DFT results

[HSE06@PBE] SiGe (space group R-3m), +0.5% uniaxial strain along [0001]: calculated lowest direct bandgap = 1.625 eV
[DFT (PBE)] monoclinic ZrO2 (space group P21/c), +1% uniaxial strain along [001]: electron effective mass = 1.55 mₑ
[DFT (PBE)] AlGaCr4C2 (space group P-6m2), (0001)-plane biaxial strain: -0.5%: mean density of states in a window of roughly ±0.2 eV centred on E_F = 0.831 states/eV per atom, energy relative to the unstrained structure = 0.598 meV per atom, average in-plane stress (tensile positive) = -1.831 GPa
[PET-OMat-S (machine-learned potential)] Bi2S3, isolated sheet, biaxially strained in plane by -2% (remark: without LO-TO splitting): highest-frequency Γ mode without LO–TO splitting = 290 1/cm
[PW91] CaZn2Cu3 (space group Cmmm), -3% uniaxial strain along [100]: energy relative to the unstrained structure = 4.824 meV per atom, uniaxial normal stress (compression negative) = -3.289 GPa
[PET-OMAD-S (machine-learned potential)] phenacite-type Ge3N4, (0001)-plane biaxial strain: +0.5%: atomic volume = 12 Å3/atom
[rigid-ion Morse (force field)] CuAlO2 (space group Pna21) (remark: doubtful: it relaxed to a cell whose proportions differ from the given one's by over 8%): incompressibility = 197 GPa [measured: CuAlO2 (R-3m): bulk modulus = 200 GPa (high-pressure X-ray diffraction)]
[DFT (PBE)] RbO4I (space group F-43m), external pressure of 3 GPa: a-axis lattice constant = 8.056 Å, density ρ = 3.511 g/cm^3, shortest Rb–X distance (X in the first shell) = 3.327 Å, distance from Rb to its farthest first-shell neighbor = 3.327 Å, dilatation ΔV/V = -16.28 % [measured: RbO4I (tetragonal H0_4, I41/a) at ambient pressure: density = 3.918 g/cm³]
[r2SCAN meta-GGA] Nb2TaAsO10 (space group Amm2): ΔH_f = -2.4 eV/atom
[DFT (PBE)] GeSSe, isolated sheet: mean NN distance = 2.494 Å, thickness between the outermost atoms = 2.914 Å, a-axis lattice constant = 3.538 Å, ⟨d_NN⟩ (Ge site, 6-fold coordination) = 2.510 Å
[RPBE] WGeSi (space group Cmcm), (010)-plane biaxial strain: +1% (remark: doubtful): mean density of states in a window of roughly ±0.2 eV centred on E_F = 0.162 states/eV per atom
[DFT (PBE)] zinc-blende AlAs (space group F-43m), (001)-plane biaxial strain: +1%: lowest zone-center optical phonon frequency (negative if imaginary) = 340.8 1/cm